{"formula": "BiTe₄V", "sg": "Cmmm", "case": "under an applied pressure of 0.5 GPa", "xc": "PBE", "calculated energy band gap [eV]": 0.00}
{"formula": "PtFe3", "sg": "P4/mmm", "case": "on the lattice of MnFe3", "xc": "r²SCAN", "magnetic moment per atom [μ_B/atom]": 2.18, "observed": "unstrained PtFe3 (Cu3Au type, Pm-3m): saturation moment per atom 2.24 μB (0 K, ordered state)"}
{"formula": "SSe₃Sn₄", "sg": "Pm", "case": "ε_[001] = +2%, uniaxial", "xc": "rev-vdW-DF2", "longest Sn–neighbour distance in the first coordination sphere [Å]": 2.828, "average transverse strain [%]": -0.329}
{"formula": "AlLa₂O₆Sc", "sg": "P4/mmm", "case": "under an applied pressure of 6 GPa", "xc": "r²SCAN", "a [Å]": 3.910, "cell parameter along the c axis [Å]": 7.687, "calculated density [g/cm³]": 6.299, "average nearest-neighbor distance [Å]": 2.056, "shortest Sc–neighbor distance in the first coordination shell [Å]": 1.955, "longest Sc–neighbour distance in the first coordination sphere [Å]": 2.046}
{"formula": "rock-salt hafnium nitride", "case": "+2.25% biaxial (001) strain at constant perpendicular cell length", "xc": "revPBE", "density of states within about 0.2 eV of the Fermi energy [states/eV per atom]": 0.329, "mean Fermi velocity ⟨v_F⟩ [10⁵ m/s]": 10.11}
{"formula": "Cu3Au-type MnNi₃", "xc": "AM05", "density of states within about 0.2 eV of the Fermi energy [states/eV per atom]": 1.183, "spin polarization around the Fermi energy [%]": 12.60, "Hill shear modulus [GPa]": 107.7, "Young's modulus (Voigt–Reuss–Hill average) [GPa]": 274.2, "elastic constant C11 [GPa]": 287.8, "elastic constant C12 [GPa]": 158.1}
{"formula": "SeTaTe", "case": "isolated sheet", "xc": "PBEsol", "min. optical phonon freq. at Γ (imag. as negative) [cm⁻¹]": -74.19}
{"formula": "HfTiN2", "sg": "P4/nmm", "case": "on the lattice of HfScN2", "xc": "PET-MAD-S 1.6 (machine-learned potential)", "remark": "without LO-TO splitting", "highest Γ-point phonon frequency [cm⁻¹]": 563}
{"formula": "cubic SrRuO3", "sg": "Pm-3m", "case": "at 5 GPa", "xc": "PBEsol", "a [Å]": 3.878, "calculated density [g/cm³]": 6.737, "average nearest-neighbor distance [Å]": 2.100, "shortest O–neighbor distance in the first coordination shell [Å]": 1.939, "longest O–neighbour distance in the first coordination sphere [Å]": 1.939, "ΔV/V [%]": -2.436, "observed": "SrRuO3 (orthorhombic perovskite, Pnma) at ambient pressure: density 6518 kg/m³"}
{"formula": "Ag3AsS3", "sg": "R3c", "xc": "r²SCAN", "ΔH_f [eV per atom]": -0.18, "observed": "formation enthalpy -121.4 kJ/mol (powder, 298 K, EMF with solid electrolyte)"}
{"formula": "cubic perovskite CaMoO₃", "sg": "Pm3̄m", "case": "under an applied pressure of 12 GPa", "xc": "PET-OMAD-S (machine-learned potential)", "cell volume per atom [Å³ per atom]": 11.4, "observed": "CaMoO3 (Pnma) at ambient pressure: volume 11.84 Å³/atom (diffraction)"}
{"formula": "AuMn₂Ni", "sg": "P4/mmm", "xc": "PET-OMat-S (machine-learned potential)", "cell volume per atom [Å³ per atom]": 14.3}
{"formula": "2H-tungsten disulfide", "sg": "P6₃/mmc", "xc": "GFN1-xTB (tight binding)", "remark": "doubtful: it relaxed to a cell whose proportions differ from the given one's by over 8%", "elastic constant C33 [GPa]": 81.87, "elastic constant C44 [GPa]": 12.38, "isotropic Poisson ratio (VRH)": 0.257}
{"formula": "O₇ScTi₂Y", "sg": "C2", "case": "ε_[100] = +2%, uniaxial", "xc": "PBEsol", "cell volume per atom [Å³ per atom]": 13.7}
{"formula": "AlIn₃O₆", "sg": "R3", "xc": "rSCAN", "remark": "doubtful: it includes the strain energy of another functional's geometry", "ΔH_f [eV per atom]": -2.15}
{"formula": "Co₄Fe₃", "sg": "R3̄m", "xc": "SevenNet-0 (machine-learned potential)", "remark": "without LO-TO splitting", "highest Γ-point phonon frequency [cm⁻¹]": 294}
{"formula": "yttrium scandate", "sg": "P2/m", "case": "biaxial ε_∥ = -1%, (001) plane", "xc": "PBE", "conduction-band effective mass [m_e]": 1.07}
{"formula": "AlCaGaTe₄", "sg": "I222", "xc": "MACE-MPA-0 (machine-learned potential)", "remark": "without LO-TO splitting", "highest Γ-point phonon frequency [cm⁻¹]": 294}
{"formula": "SSeW", "case": "isolated sheet, +3% in-plane uniaxial strain perpendicular to the shortest lattice vector, other dimensions fixed", "xc": "PBE0@PBE", "conduction band minimum below the vacuum level [eV]": 3.27}
{"formula": "low quartz (silica)", "case": "+2.25% biaxial (0001) strain at constant perpendicular cell length", "xc": "LDA", "calculated minimum direct band gap [eV]": 5.816, "observed": "unstrained SiO2 (P42/mnm): optical gap 8.75 eV (single crystal, 290 K, optical absorption threshold)"}
{"formula": "lanthanum copper oxytelluride", "sg": "P4/nmm", "xc": "PBEsol", "calculated density [g/cm³]": 7.325, "average nearest-neighbor distance [Å]": 2.501, "a [Å]": 4.135, "cell parameter along the c axis [Å]": 9.177, "Te-site bond length averaged over the 4 nearest neighbours [Å]": 2.623, "observed": "a = 4.181, c = 9.344 Å"}
{"formula": "Zn4TeSSe2", "sg": "Pm", "xc": "MACE-MPA-0 (machine-learned potential)", "ΔH_f [eV per atom]": -0.65}
{"formula": "cubic perovskite barium ruthenate", "sg": "Pm3̄m", "xc": "HSE06", "largest local spin magnetic moment μ_spin [μB]": 1.356}
{"formula": "BaO₉Sr₂Ti₃", "sg": "P4/mmm", "xc": "r²SCAN", "a [Å]": 3.942, "cell parameter along the c axis [Å]": 11.82, "calculated density [g/cm³]": 5.424, "average nearest-neighbor distance [Å]": 2.124, "shortest O–neighbor distance in the first coordination shell [Å]": 1.942, "longest O–neighbour distance in the first coordination sphere [Å]": 2.021}
{"formula": "WMo4S10", "sg": "Cm", "xc": "LDA", "harmonic mean of the directional hole effective masses [m_e]": 0.665}
{"formula": "AsAuClSb", "sg": "R3m", "xc": "MACE-MPA-0 (machine-learned potential)", "remark": "doubtful: it relaxed to a cell whose proportions differ from the given one's by over 8%", "ΔH_f [eV per atom]": -0.12}
{"formula": "Ge2SbAsTe5", "sg": "P3m1", "xc": "GW (G₀W₀@PBE)", "remark": "doubtful: the step to a band edge, which was taken from another method's bands, may not hold here", "calculated energy band gap [eV]": 0.21}
{"formula": "Cs2Te", "sg": "Fm-3m", "xc": "PBE", "min. optical phonon freq. at Γ (imag. as negative) [cm⁻¹]": 52.12, "average high-frequency dielectric constant": 3.521, "orientationally averaged refractive index in the long-wavelength limit": 1.876, "n_e − n_o": 0.000}
{"formula": "SrMgTi2O6", "sg": "Fm-3m", "xc": "rigid-ion Morse (force field)", "K_0 [GPa]": 171}
{"formula": "BaPtP", "sg": "P213", "xc": "r²SCAN", "calculated energy band gap [eV]": 0.00, "observed": "band gap 0 eV (a metal, no gap)"}
{"formula": "B3NP2", "sg": "P3m1", "case": "+1.5% uniaxial strain along [11-20], other dimensions held", "xc": "PET-OMAD-S (machine-learned potential)", "E(ε) − E(0) [meV atom⁻¹]": 2.291, "uniaxial stress σ (positive in tension) [GPa]": 5.034}
{"formula": "F₁₂K₄PdPt", "sg": "R3̄m", "xc": "SCAN", "calculated energy band gap [eV]": 2.15}